| crystal | symmetry | functional | volume [Å³/atom] | observed |
|---|---|---|---|---|
| alpha-ZnP2O6 | - | r2SCAN+rVV10 | 11.2 | volume 11.31 Å³/atom (diffraction) |
| orthorhombic Na3CuO2 | No. 72 | DFT (r2SCAN) | 13.4 | - |